Crystal	Symmetry	System	Method	Remark	Result	observed
MgGaAlTe4	I-4	-	r2SCAN+rVV10	-	density 4.68 g/cm³; energy above competing phases 0 meV/atom; cohesive energy 3.29 eV/atom	-
SrSn3Te4(111) surface	P4/mmm	-	r2SCAN+rVV10	-	surface energy 0.35 J/m2	-
orthorhombic zinc silicon nitride	-	-	r2SCAN+rVV10	-	volume 10.2 Å³/atom	-
MnPt8	I4/mmm	-	DFT (r2SCAN)	-	formation energy -0.24 eV/atom	-
tetragonal Ba2YCu3O6	P4/mmm	-	r2SCAN+U	without LO-TO splitting	highest zone-center phonon frequency 632 cm-1	-
tetragonal lanthanum vanadate	-	-	DD-r2SCANH with spin-orbit coupling	-	computed band gap 5.65 eV	LaVO4 (P21/c): optical gap = 3.4 eV (roughly, from a Tauc plot that assumes an indirect gap, at room temperature, by diffuse reflectance, on a polycrystal)
Y5AlTe4	I4/m	-	r2SCAN, with independent particles	-	film's extinction coefficient k at 365 nm 1.33; film's refractive index n at 365 nm 2.50	-
ordered Hg0.25Zn0.75Te	Pmn2_1	-	DFT (r2SCAN)	-	volume 30.1 Å³/atom	-
LiMnTiO4	P4322	-	DFT (r2SCAN)	-	shear modulus 66 GPa; Young's modulus 169 GPa	-
Hf2InN	P63/mmc	temperature: 300, grain: 20, mass of: N, mass: 56.0	Boltzmann equation in r2SCAN, with N's mass set to 56	without scattering by electrons; metallic, and in good metals electrons carry most of the heat; the lattice part leaves out scattering by electrons, so may be too high	lattice thermal conductivity along b at 300 K by the Boltzmann equation in r2SCAN, with one element's mass changed 16.21 W/(m K); lattice thermal conductivity along c at 300 K by the Boltzmann equation in r2SCAN, with one element's mass changed 8.68 W/(m K); mean lattice thermal conductivity in grains of 20 nm at 300 K by the Boltzmann equation in r2SCAN, with one element's mass changed 5.25 W/(m K)	-
LaZrSbO6	P312	-	r2SCANh	-	static dielectric constant 17.3	-
ZrSnO4	P2/c	-	hybrid DFT (HSE06)	-	computed band gap 5.25 eV	-